Benchmark for C8H7N3O2 (P-1)

### Volume
| source | value | notes |
|---|---|---|
| experiment | 10.12 Å³/atom | 298 K, diffraction |
| r²SCAN+rVV10 | 9.3 Å³/atom | calculated |